Calculated properties

crystal; space group; system; experimental value; functional; remark; mean atomic volume [Å3/atom]
rhombohedral Sc2SeTe2; No. 160; -; -; r²SCAN+rVV10; -; 28.0
tetragonal MoFeGa; No. 107; -; -; HSE06; doubtful; 12.8
Cr3AgSe8; C2/m; spins alternating (010) planes; -; PBEsol; -; 22.4
anticotunnite Li2O; -; -; Li2O (Fm-3m): volume = 8.19 Å³/atom (diffraction); HSE06; -; 7.5
trigonal MgAl2GeO6; No. 164; (0001)-plane biaxial strain: -0.8%; -; PET-OMAD-S+D3(BJ) (machine-learned potential); -; 10.3
orthorhombic Rb2PdF3Cl; No. 38; -; -; SevenNet-0 (machine-learned potential); -; 23.9
scheelite-type BaMoO4; No. 88; -1.5% strain applied along the [100] axis; unstrained BaMoO4 (I41/a): volume = 16.67 Å³/atom (298 K, diffraction); PET-MAD-S 1.6 (machine-learned potential); -; 16.7
orthorhombic Y4AgAl3; No. 25; -; -; BEEF-vdW; -; 24.7